Computed values

Formula & Symmetry & System & Method & Remark & Average volume per atom [Å³/atom] & lab value \\
\hline
PtCo₂ & #63 & -1.2% axial strain in the [100] direction & MEAM (force field) & - & 12.8 & - \\
CuGeO₃ & #161 & - & MACE-MPA-0 (machine-learned potential) & - & 10.0 & CuGeO3 (Pmma): volume = 11.95 Å³/atom (diffraction) \\
Al₆Pt₅ & #71 & - & r²SCAN & - & 15.1 & - \\
AlCuPt₂ & #10 & +2% axial strain in the [001] direction & PBEsol & - & 14.1 & - \\
A15 PtV₃ & #223 & at a pressure of 4.5 GPa & PBEsol & - & 13.2 & PtV3 (Pm-3n) at ambient pressure: volume = 13.95 Å³/atom (diffraction) \\
AuPd₃ & #65 & - & LDA & - & 14.8 & - \\
Zn₃HgSTe₃ & #160 & - & MACE-MPA-0 (machine-learned potential) & - & 29.2 & - \\
ZnMn & #123 & - & vdW-DF-cx & - & 12.9 & ZnMn (Pm-3m): volume = 14.47 Å³/atom (diffraction) \\
GaMn₆Ge & #123 & (100)-plane biaxial strain: +1% & HSEsol & doubtful & 15.7 & - \\
Ti3Mo5 & P4/mmm & +2.4% biaxial strain in the (110) plane & PBEsol & - & 15.6 & - \\
CuNi₂Ru₃ & #156 & - & r²SCAN & - & 12.4 & - \\
SrI2 & R-3m & - & r2SCAN+rVV10 & - & 45.6 & SrI2 (Pbca): volume = 41.18 Å³/atom (diffraction) \\
Pt₂HfS₂Se₄ & #156 & - & rev-vdW-DF2 & - & 21.6 & - \\
Ga2Al5P7 & R3m & -2% uniaxial strain along [11-20] & HSE06 & - & 20.2 & - \\
Ru₂Sr₂CP₂ & #12 & - & PBEsol & - & 18.5 & - \\
CrPbF₆ & #166 & - & r²SCAN & - & 12.7 & - \\